First-principles data

| Formula | Symmetry | System | measured | Functional | Result |
|---|---|---|---|---|---|
| Gd$_3$N$_6$Nb$_2$ | I4/mmm | - | - | r2SCAN | largest local moment 6.92 μ_B; magnetic polarization J 0.00 T; absolute DOS spin polarization at E$_F$ 0.0 %; min(E$_{non}$-FM) − E$_{FM}$ -2 meV per magnetic atom |
| F$_6$Hg$_2$MoW | Fm$\bar{3}$m | - | - | PBE | magnetic moment per atom 0.0 μ_B/atom |
| Cu$_2$O$_4$V | I4$_1$/amd | - | - | r2SCAN | average volume per atom 11 Å3/atom |
| AuKTe | Pmma | - | AuKTe (P63/mmc): volume 30.36 Å³/atom (diffraction) | rev-vdW-DF2 | average volume per atom 36 Å3/atom |
| AsBO$_6$Ti | Ima2 | - | - | HSE06 | theoretical energy gap 5.4 eV |
| F$_5$FeOZr | Imma | - | - | PBE | crystallographic density D$_x$ 2.91 g/cm³; energy above the convex hull of competing phases 28 meV atom⁻¹; E$_{coh}$ 5.42 eV per atom |
| Re5MnB2 | Amm2 | no spin | - | r2SCAN | crystallographic density D$_x$ 17.64 g/cm³; E$_{coh}$ 6.82 eV per atom; DOS at the Fermi level 0.59 per eV per atom |
| CoO$_2$Sr | Cmcm | - | - | r2SCAN+U | energy above the convex hull of competing phases -17 meV atom⁻¹ |
| Co$_2$Si$_2$Y | I4/mmm | - | - | PBE | magnetic moment per atom 0.0 μ_B/atom |
| CsLiPt | P4/nmm | - | - | r2SCAN | crystallographic density D$_x$ 6.88 g/cm³; energy above the convex hull of competing phases 202 meV atom⁻¹; E$_{coh}$ 2.87 eV per atom |
| ClPS$_2$Sr$_4$ | I4/mmm | - | - | r2SCAN | formation energy per atom -2.2 eV per atom |
| ZrFe5 | P6/mmm | - | - | r2SCAN | largest local moment 2.65 μ_B; magnetic polarization J 1.59 T; absolute DOS spin polarization at E$_F$ 30 %; min(E$_{non}$-FM) − E$_{FM}$ 135 meV per magnetic atom |
| TaVSi | P4/nmm | (001) surface | - | r2SCAN | specific surface energy 2.8 J/m² |
| PtTeSe | P-3m1 | - | - | optB86b-vdW | magnetic moment per atom 0.0 μ_B/atom |
| Cr$_2$H$_2$Zr | I$\bar{4}$ | - | - | PBE | crystallographic density D$_x$ 6.36 g/cm³; energy above the convex hull of competing phases 233 meV atom⁻¹; E$_{coh}$ 3.91 eV per atom; DOS at the Fermi level 0.64 per eV per atom |
| F$_6$HfMg | Fm$\bar{3}$m | - | - | PBE0 | theoretical lowest direct bandgap 10.48 eV; crystallographic density D$_x$ 4.14 g/cm³; energy above the convex hull of competing phases -51 meV atom⁻¹ |
| AgCaMgSr | F$\bar{4}$3m | - | - | r2SCAN | average volume per atom 30 Å3/atom |
| Ra2FePdO6 | P2/c | - | - | r2SCAN+U | average volume per atom 15 Å3/atom |
| Br$_2$ClTi | P$\bar{1}$ | - | - | r2SCAN+rVV10 | magnetic moment per atom 0.0 μ_B/atom |
| BaAlBO4 | R3 | - | - | r2SCAN | bulk modulus K 106 GPa |
| K2MgFeF6 | P4/mmm | - | - | r2SCAN+U | magnetic moment per atom 0.0 μ_B/atom |
| CsMn$_3$O$_6$ | Cm | - | - | r2SCAN | formation energy per atom -2.1 eV per atom |
| B$_2$MgO$_4$ | I$\bar{4}$ | - | - | r2SCAN | magnetic moment per atom 0.0 μ_B/atom |
| NaMnVO4 | Cmcm | - | - | r2SCAN+U | largest local moment 4.15 μ_B; magnetic polarization J 0.00 T; min(E$_{non}$-FM) − E$_{FM}$ -4 meV per magnetic atom |